crystal & space group & case & experiment & method & result \\
\hline
fcc palladium (111) surface & - & 8.9 Å film & work function = 5.67 eV ((111) face, from a review of measurements) & RPBE & WF 5.1 eV \\
Mg2Li3NiIn2 & P-4m2, #115 & - & - & PBEsol & density of states within about 0.4 eV of the Fermi energy 0.336 states/eV per atom; ΔH_mix relative to MgNi2In (Fm-3m) and MgLi2In (Fm-3m) -9.696 meV per atom \\
Al2CTe (11-20) surface & R3m, #160 & 9.1 Å film & - & HSE06 & calculated band-gap energy 1.1 eV \\
InAl3O6 & R3, #146 & Pb substitutional on In (PbIn), 1 in 4 & - & TPSS & total spin magnetic moment of the cell 1 Bohr magnetons; highest spin moment of any atom 0.243 Bohr magnetons \\
AlB3N4 & - & sheet & - & LDA & ΔH_f -1.1 eV atom⁻¹ \\
C54 titanium disilicide & Fddd, #70 & - & - & PBE & density of states within about 0.2 eV of the Fermi energy 0.361 states/eV per atom \\
Ga2TeSe & - & sheet & - & PBEsol & average in-plane Young's modulus Y_2D 63.57 N/m \\
sphalerite-type cadmium(II) selenide & - & - & CdSe (F-43m): Young's modulus = 53 GPa (film, on GaSb (211)B substrate, nanoindentation); CdSe (P63mc): shear modulus = 15.29 GPa (polycrystal, 295 K, from pulse-echo speeds of sound) & PET-MAD-S 1.6 (machine-learned potential) & Voigt–Reuss–Hill shear modulus 15.21 GPa; Young's modulus E in the Hill approximation 41.27 GPa; elastic modulus C11 60.05 GPa; elastic modulus C12 42.17 GPa; elastic modulus C44 21.70 GPa; largest normal-mode wavenumber at the simulation cell's Brillouin-zone center 176.5 cm-1 \\